Computed values

When TiNbO₄ (Imm2) is calculated with PBEsol, the E_f is -2.81 eV atom⁻¹.
We ran PBEsol on a substitutional Pb impurity at the Ba site in cubic barium difluoride (Fm3̄m) (1 in every 8 substituted) and found that its theoretical widest band gap in the vicinity of the Fermi level is 5.757 eV and its theoretical occupied-unoccupied gap is 5.757 eV. Measurements on undoped BaF2 (Fm-3m) find a band gap of 10.5 eV.
When B substituting for C in a sheet of C (3.12% B) is calculated with r2SCAN (remark: doubtful), the work function φ is 5.08 eV.
When a substitutional Mn impurity at the Cr site in Cr₃Ga (Pm3̄n) (1 in every 24 substituted) is calculated with r2SCAN (remark: doubtful), the density of electronic states g(E) within roughly 0.4 eV on either side of the Fermi level is 0.657 states/eV per atom.
We ran MS2 on the (101̄0) face of disilver monofluoride (Ag₂F) (P3̄m1) (5.0 Å slab) and found that its work function φ is 5.81 eV.
We ran r2SCAN on NaZnH3 (Pm-3m) and found that its atomic volume is 9.6 A^3/atom.
We ran PBEsol on In₂Ga₃AlAs₆ (Cm) and found that its lattice constant a is 15.24 Å, its lattice constant b is 4.091 Å and its c-axis length is 9.785 Å.
When Nb2AsP (Imm2) is calculated with PET-OMat-S (machine-learned potential), the atomic volume is 17.0 A^3/atom.
When a 2D form of GeCrTe₃ (R3̄) (1-layer slab) is calculated with MACE-MPA-0+D3(BJ) (machine-learned potential), the cleavage energy E_cl is 0.47 J/m2.
We ran PBE on Pb substituting for Sb in rhombohedral Sb (R-3m) (1 in 32) and found that its lattice constant a is 4.366 Å, its c-axis length is 11.61 Å, its doped-site bond distance d_avg, averaged over the 3 nearest neighbours is 3.048 Å and its change in cell volume per atom is -0.025 %.
We ran PBE0 on a neutral S vacancy (site 1 of 2) in 4H-zinc monosulfide (32 atoms per supercell) and found that its theoretical widest band gap in the vicinity of the Fermi level is 3.251 eV and its theoretical occupied-unoccupied gap is 3.251 eV. In the lab, undoped ZnS (4H, P63mc) shows a band gap of 3.85 eV.
We ran LDA on GeSb₂SeTe₃ (R3m) and found that its elastic stiffness constant C33 is 61.41 GPa and its elastic stiffness constant C44 is 41.09 GPa.
We ran PBEsol on the (010) ordered Sc₀.₇₅Al₀.₂₅N surface (C2/m) (7.8 Å slab) and found that its E_vac − E_VBM is 3.53 eV.
We ran PBE on Cd₂GeSiO₆ (R3) and found that its E_f is -1.68 eV atom⁻¹.
We ran LDA on a 2D form of Sn₃Ge₅S₃Se₅ (Pm) (layer count 2) and found that its theoretical E_g is 0.63 eV.
We ran PET-OMAD-S+D3(BJ) (machine-learned potential) on SiS2-type beryllium dichloride and found that its atomic volume is 20.7 A^3/atom. In the lab, it shows a volume of 22.58 Å³/atom (diffraction).